Computed values

Crystal & Symmetry & System & Method & Remark & Result & lab value \\
\hline
CaCdF2Cl2 & P2/m, No. 10 & - & rVV10 & - & mean atomic volume 19.9 Å^3/atom & - \\
Hf2ZrSeTe5 & P3m1, No. 156 & - & LDA & - & density of electronic states g(E) within roughly 0.2 eV on either side of the Fermi level 0.304 states/eV per atom & - \\
Au2Al2Se3Te & C2, No. 5 & under an applied pressure of 4 GPa & PBEsol & doubtful & static εr 16.2 & - \\
SrBi2O6 (strontium bismuth oxide) & P-31m, No. 162 & - & PET-OMat-S (machine-learned potential) & - & mean atomic volume 16.8 Å^3/atom & volume 15.77 Å³/atom (diffraction) \\